First-principles data

r2SCAN gives LiGaS<sub>2</sub> (lithium gallium sulfide) (I-42d, #122) a lowest q = 0 optical phonon frequency ν<sub>opt</sub> (minus sign if imaginary) of 120.7 1/cm.

r2SCAN predicts that GeIn<sub>3</sub>Mg<sub>4</sub> (P4/mmm, #123) has a ΔE<sub>f</sub> of -0.12 eV/atom.

PBEsol predicts that MoSi2-type AlAu<sub>2</sub> (I4/mmm, #139) has a crystal density of 14.46 g cm⁻³, a mean nearest-neighbour distance of 2.723 Å and a lattice parameter a of 3.329 Å.

MACE-MPA-0 (machine-learned potential) gives Pb<sub>2</sub>Si<sub>3</sub>Sn<sub>3</sub> (P3m1, #156) (remark: without LO-TO splitting) an ω<sub>max</sub>(Γ) of 292 1/cm.

HSE06 predicts that Ga2AlB2As5 (R3m) (R3m order with 30% unlike pairs) has an atomic volume of 19.0 Å³/atom.

As measured, unstrained SnO2 (rutile, P42/mnm) has a band gap of 3.8 eV (powder, UV-vis-NIR diffuse reflectance). HSE06 gives rutile SnO2 (P42/mnm) (-0.8% uniaxial strain along [110]) a theoretical VBM–CBM gap of 2.97 eV.

SevenNet-l3i5 (machine-learned potential) gives Ba<sub>2</sub>CoCu<sub>2</sub>O<sub>2</sub>Se<sub>2</sub> (I4/mmm, #139) an atomic volume of 18.8 Å³/atom.

r2SCAN gives Cd<sub>3</sub>HgSe<sub>4</sub> (Amm2, #38) an atomic volume of 29.1 Å³/atom.

HSE06 gives AlNbRh<sub>4</sub> (F-43m, #216) (in the NbCo<sub>4</sub>Al lattice) a D(E) averaged from about 0.2 eV below to about 0.2 eV above E<sub>F</sub> of 0.497 states/eV per atom, a G<sub>H</sub> of 192.6 GPa, a VRH Young's modulus of 526.4 GPa, an elastic modulus C<sub>11</sub> of 873.0 GPa, an elastic modulus C<sub>12</sub> of 550.4 GPa and an elastic modulus C<sub>44</sub> of 216.8 GPa.

PET-OMat-S (machine-learned potential) gives CoNi<sub>4</sub>Pt<sub>3</sub> (Imm2, #44) ((100) biaxial strain, ε = -1%) an atomic volume of 12.6 Å³/atom.

CHGNet 0.3.0 (machine-learned potential) gives In<sub>3</sub>Rh<sub>4</sub>Sc (Pmmm, #47) (under uniaxial strain of +1.5% in the [010] direction) an atomic volume of 17.1 Å³/atom.

HSE06 gives BiGa<sub>2</sub>Sr<sub>2</sub> (Cmmm, #65) ((001) biaxial strain, ε = +3%) an atomic volume of 30.3 Å³/atom.